Calculations on MnH₂ (manganese dihydride) [I4/mmm, No. 139] (under 10 GPa pressure) with MS-B86bl (remark: not the ground state) yield an average volume per atom of 5.6 A^3/atom. Calculations on N₃Cl (chlorine azide) [Cmc2₁, No. 36] (under 4 GPa pressure) with rev-vdW-DF2 yield an average volume per atom of 13.7 A^3/atom. Calculations on C₂₀H₈S₂ [P2₁/c, No. 14] with SevenNet-0+D3(BJ) (machine-learned potential) yield an average volume per atom of 10.1 A^3/atom. When it is measured, the volume is 10.75 Å³/atom (173 K, diffraction). Calculations on BeZn4Se5 [I-4] with HSE yield an average volume per atom of 21.7 A^3/atom. Calculations on CdO [Fm-3m] (-1% biaxial strain in the (110) plane) with PET-MAD-S 1.6 (machine-learned potential) yield an average volume per atom of 12.9 A^3/atom. Measurements on unstrained CdO (Fm-3m) find a volume of 12.95 Å³/atom (diffraction). With rVV10, we obtain for C₃H₆N₆O₅ [P2₁/c, No. 14] an average volume per atom of 9.6 A^3/atom. Experiment gives C3H6N6O5 (P21/c) a volume of 9.64 Å³/atom (173 K, diffraction). With vdW-DF-cx, we obtain for CaAgAs₂ [P4/nmm, No. 129] an average volume per atom of 20.6 A^3/atom. With BEEF-vdW, we obtain for TaNiB [Cmcm, No. 63] (under 8 GPa pressure) an average volume per atom of 10.9 A^3/atom. Calculations on SrInAs [P-6m2] with PET-OMAD-S (machine-learned potential) yield an average volume per atom of 27.7 A^3/atom. With PET-OMat-S (machine-learned potential), we obtain for AgTlS₂ [Amm2, No. 38] an average volume per atom of 26.6 A^3/atom. Calculations on CoSe₂ (cobalt diselenide) [C2/m, No. 12] (under 3 GPa pressure) with GGA-PBEsol yield an average volume per atom of 16.1 A^3/atom. Experimentally, CoSe2 (Pa-3) at ambient pressure has a volume of 16.76 Å³/atom (diffraction). Calculations on Pb₂CdSnTe₄ [R3m, No. 160] (under 2 GPa pressure) with GGA-PBEsol yield an average volume per atom of 30.0 A^3/atom. Calculations on HfTe2 [P63mc] (+1.6% biaxial strain in the (0001) plane) with r2SCAN+D3(BJ) yield an average volume per atom of 32.0 A^3/atom. With r2SCAN+rVV10, we obtain for Ba₂Mg₄Cu₂ZnCd [P4mm, No. 99] an average volume per atom of 25.3 A^3/atom. Calculations on Ba₂Bi₂O₅ [P2₁/c, No. 14] with GGA-PBEsol yield an average volume per atom of 18.4 A^3/atom. With GGA-PBEsol, we obtain for PtNi₃Cu₂ [P3̄m1, No. 164] an average volume per atom of 11.5 A^3/atom. Calculations on cubic Laves phase HfNi₂ with LDA yield an average volume per atom of 12.9 A^3/atom. When HfNi2 (Fd-3m) is measured, the volume is 13.72 Å³/atom (diffraction). Calculations on Al2GeS [I-42d] (at 4 GPa) with r²SCAN yield an average volume per atom of 20.7 A^3/atom. Calculations on TiPdNiAl [P6̄m2, No. 187] (ε_biax = -2% in the (101̄0) plane) with PET-OMat-S (machine-learned potential) yield an average volume per atom of 14.4 A^3/atom. Calculations on C₈H₆S₂ [P2₁/c, No. 14] (+1.5% uniaxial strain parallel to [001]) with rVV10 yield an average volume per atom of 11.5 A^3/atom. When unstrained C8H6S2 (P21/c) is measured, the volume is 11.85 Å³/atom (173 K, diffraction). Calculations on NiPdZn₁₀ [Imm2, No. 44] (+0.75% uniaxial strain parallel to [010]) with r²SCAN yield an average volume per atom of 13.5 A^3/atom. With LDA, we obtain for Zr₄N₃ [R3m, No. 160] (ε_biax = +0.8% in the (0001) plane) an average volume per atom of 13.4 A^3/atom. With r²SCAN, we obtain for Ba3As2Sb [P-62m] (-3.6% biaxial strain in the (10-10) plane) an average volume per atom of 37.4 A^3/atom. Calculations on AlGaO3 [C2/c] (-0.8% biaxial strain in the (001) plane) with GGA-PBEsol yield an average volume per atom of 9.7 A^3/atom.